First-principles data

At the HSE level, Hg2Zn4S3Se3 (P3m1) shows a volume per atom of 23.5 Å^3/atom.
According to r²SCAN, trigonal dilithium hexafluorozirconate has a volume per atom of 10.9 Å^3/atom. Measurements on it find a volume of 11.12 Å³/atom (diffraction).
According to vdW-DF-cx, monoclinic Sr4ZnCdBi4 (Cm) has a volume per atom of 33.4 Å^3/atom.
According to HSE12, tetragonal CaGa3Al4 (P4/mmm) has a volume per atom of 19.7 Å^3/atom.
According to GGA-PBEsol, L11 PtPd (R-3m) has a volume per atom of 14.7 Å^3/atom.
At the r²SCAN level, Pb4SnTe5 (R-3m) (-2% biaxial strain in the (0001) plane) shows a volume per atom of 33.7 Å^3/atom.
At the r²SCAN+SOC level, BaZnGeSi2 (I-4m2) shows a volume per atom of 21.3 Å^3/atom.
At the PET-OMAD-S (machine-learned potential) level, rhombohedral In3Ga2As4P (R3m) shows a volume per atom of 25.5 Å^3/atom.
At the GGA-PBEsol level, monoclinic InGaBSb3 (Cm) shows a volume per atom of 26.2 Å^3/atom.
At the OFR2 level, tetragonal Ti3MoWAl (I4/mmm) shows a volume per atom of 15.8 Å^3/atom.
According to r²SCAN, trigonal RbLiTeI6 (P312) has a volume per atom of 46.1 Å^3/atom.
At the LDA level, Ruddlesden–Popper Sr3Ti2O7 (under biaxial strain of +1.6% in the (001) plane) shows a volume per atom of 12.7 Å^3/atom. As measured, unstrained Sr3Ti2O7 (I4/mmm) has a volume of 12.92 Å³/atom (diffraction).
At the GGA-PBEsol level, orthorhombic Pt2CuB (Imma) shows a volume per atom of 12.4 Å^3/atom.
According to BEEF-vdW, tetragonal Ca3MgCu2 (P4/mmm) has a volume per atom of 26.1 Å^3/atom.
According to GGA-PBEsol, trigonal InAl3P4 (P3m1) has a volume per atom of 21.6 Å^3/atom.
At the GGA-PBEsol level, tetragonal Nb3Zn2 (I4/mmm) shows a volume per atom of 16.3 Å^3/atom.
At the MS1 level, PdPtAg10 (C2/m) shows a volume per atom of 16.5 Å^3/atom.
At the r²SCAN+rVV10 level, orthorhombic CoNi2Cu3Zn3Al3 (Cmm2) shows a volume per atom of 12.0 Å^3/atom.
At the r²SCAN level, NiIr3Co4 (C222) shows a volume per atom of 12.3 Å^3/atom.
According to r²SCAN-L, rhombohedral Nb2AuC (R-3m) has a volume per atom of 15.2 Å^3/atom.
According to optB86b-vdW, trigonal ZrHf2S2Se4 (P3m1) has a volume per atom of 24.0 Å^3/atom.
According to r²SCAN, orthorhombic Ni5AuPd2 (Cmmm) has a volume per atom of 12.7 Å^3/atom.
At the WC level, Al4NP3 (Amm2) (at 8 GPa) shows a volume per atom of 16.3 Å^3/atom.
At the HSE level, Pt2AuMg3 (P4/mmm) (at 3 GPa) shows a volume per atom of 15.8 Å^3/atom.